Simulation summary

formula & symmetry & theory & average volume per atom [Å³/atom] & expt. \\
\hline
Ir2NiPt & Pmmm & vdW-DF-C09 & 13.5 & - \\
As2O8SrZr & C2/m & SevenNet-l3i5 (machine-learned potential) & 15.8 & - \\
LaHf2Al4 & I4/mmm & r2SCAN & 21.1 & - \\
HfPtSi & P6_3mc & HSE06 & 16.8 & HfPtSi (Pnma): volume 15.91 Å³/atom (diffraction) \\